Calculated properties

Mn3Ni5 (Cmmm, orthorhombic) (-2% uniaxial strain parallel to [010]) was studied in DFT-r2SCAN, where its magnetic moment per atom equals 1.8 μB per atom.

ZrMoSi2C4 (P3m1, trigonal) (P3m1 chemical order, 10% hetero-pairs) was studied in DFT-r2SCAN, where its total energy minus that of the P3m1 configuration in which 40% of pairs are unlike equals -102.6 meV atom⁻¹.

Within DFT-HSE06, MnAg3 (I4/mmm, tetragonal) (in the MnPd3 lattice) is found to have a calculated band gap E_g of 0.0 eV.

Ba4AgAuO6 (Cmcm, orthorhombic) (at p = 10 GPa) was studied in DFT-r2SCAN, where its lattice parameter a equals 13.08 Å, its b-axis length equals 5.569 Å, its lattice parameter c equals 10.89 Å, its ρ_calc equals 7.960 g/cm^3, its mean nearest-neighbour distance equals 2.209 Å and its distance from oxygen to the closest atom in its first coordination shell equals 1.989 Å. Measurements on Ba4AgAuO6 (Cmcm) find a = 13.275, b = 5.782, c = 11.396 Å (diffraction, on the paper's own axes).

Within DFT-r2SCAN, Co4Ni (Immm, orthorhombic) (-0.8% (100) biaxial strain) is found to have a magnetic moment per atom of 1.6 μB per atom.

Within DFT-PBEsol, K2TiWN4 (I-4) is found to have a V/N of 17 A^3/atom.

Within DFT-HSE06, HfAs2 (Pnma, orthorhombic) is found to have a calculated band gap E_g of 0.0 eV.

RbMgCuTe2 (I-4m2, tetragonal) (+3% uniaxial strain parallel to [110]) was studied in DFT-r2SCAN, where its V/N equals 30 A^3/atom.

Within PET-OMat-S (machine-learned potential), FeNi9Zn2 (P4/mmm, tetragonal) (at p = 5 GPa) is found to have a V/N of 11 A^3/atom.

Within PBEsol0, In4Al2P3Sb2As (R3, rhombohedral) (-1.5% (10-10) biaxial strain) is found to have a calculated direct gap E_g,dir of 1.082 eV.

Cd4AtI7 (Cm, monoclinic) was studied in HSE12, where its calculated band gap E_g equals 3.1 eV.

Within rev-vdW-DF2, GaAlNBi (Pmn21) (+2.4% biaxial strain in the (010) plane) (remark: doubtful) is found to have an energy relative to the unstrained structure of 9.588 meV atom⁻¹.

InSbS2 (P2/m, monoclinic) was studied in DFT-HSE06, where its calculated band gap E_g equals 0.0 eV.

Within DFT (LDA), SrCu2SiTe4 (I222) is found to have a ΔE_f of -0.4 eV per atom.

GaAlBAs2P (P1, triclinic) (P1 chemical order, 56% hetero-pairs) was studied in DFT-HSE06, where its ΔE vs. C2 order equals -0.396 meV atom⁻¹.

Within DFT-r2SCAN, W2CrS4Se2 (P3m1, trigonal) is found to have a calculated direct gap E_g,dir of 0.819 eV.

ordered CdS0.4Se0.6 (I4/mmm, tetragonal) (-1.2% uniaxial strain parallel to [001]) was studied in WC, where its V/N equals 21 A^3/atom.

Within DFT-PBEsol, La6Zn4CdSi (Cmmm, orthorhombic) is found to have a near-Fermi-level density of states (DOS, window half-width ≈ 0.4 eV) of 0.878 states/eV per atom, an arithmetic mean of the Voigt and Reuss shear moduli of 23.75 GPa, a VRH Young's modulus of 62.16 GPa, a ν_VRH of 0.308, a longitudinal wave velocity of the polycrystalline aggregate of 3.582 km s⁻¹ and a transverse elastic wave velocity in the polycrystal of 1.886 km s⁻¹.

Within RPA@PBEsol, TiRhCoCd (F-43m) (remark: doubtful: it includes the strain energy of another functional's geometry) is found to have a ΔE_f of -0.3 eV per atom.

Nb5Ru (P4/mmm) was studied in MACE-MPA-0 (machine-learned potential), where its C44 equals 28.02 GPa, its ν_VRH equals 0.403, its longitudinal wave velocity of the polycrystalline aggregate equals 5.506 km s⁻¹, its transverse elastic wave velocity in the polycrystal equals 2.218 km s⁻¹ and its elastic Debye temperature θ_D equals 288.7 K.

N (Immm) (at 4.5 GPa) was studied in r2SCAN+D3(BJ), where its V/N equals 14 A^3/atom.

CGa4Cl6O (R3m) was studied in rVV10, where its hole conductivity effective mass (directional harmonic mean) equals 1.123 m_0.

Within DFT-r2SCAN, MoAu5 (P-62m, hexagonal) (+2% equibiaxial strain in (0001), other strain components zero) is found to have a near-Fermi-level density of states (DOS, window half-width ≈ 0.2 eV) of 0.547 states/eV per atom, a spin polarisation near the Fermi level of 13.38 %, a maximum atom-resolved spin moment of 1.436 Bohr magnetons, an energy relative to the unstrained structure of 15.22 meV atom⁻¹ and an average in-plane stress (tensile positive) of 6.347 GPa.

Within r2SCAN+D3(BJ)-ATM, CS2 (Pnma, orthorhombic) (at p = 0.5 GPa) is found to have a V/N of 25 A^3/atom.

Within MACE-MPA-0 (machine-learned potential), Lu3Si7 (Cmmm, orthorhombic) is found to have a bulk modulus B_0 of 113 GPa.

Within DFT-PBEsol, pyrite-type GeN2 is found to have a median of the optical transition energies of 7.725 eV.

ordered In0.2Ga0.8P0.6Sb0.4 (Imm2, orthorhombic) (+1.6% uniaxial strain parallel to [001]) was studied in SevenNet-0 (machine-learned potential), where its energy relative to the unstrained structure equals 0.981 meV atom⁻¹ and its uniaxial stress (tension positive) equals 0.786 GPa.

Hf3Br2Cl4 (P3m1, trigonal) was studied in GLLB-SC, where its hole conductivity effective mass (directional harmonic mean) equals 0.597 m_0.

Within SevenNet-0 (machine-learned potential), LaIrAl6 (P4/mmm, tetragonal) is found to have a V/N of 20 A^3/atom.

La2Mn3ZnSi4 (P-4m2, tetragonal) (spin-paired calculation) was studied in GAM, where its near-Fermi-level density of states (DOS, window half-width ≈ 0.2 eV) equals 1.217 states/eV per atom.

Within DFT-HSE06, Nb3MoRu2 (P4/mmm, tetragonal) (remark: doubtful: it includes the strain energy of another functional's geometry) is found to have a ΔE_f of -0.4 eV per atom.

SrCaNb2O6 (Pmn21) (+1.5% uniaxial strain along [010]) was studied in DFT-PBEsol, where its V/N equals 13 A^3/atom.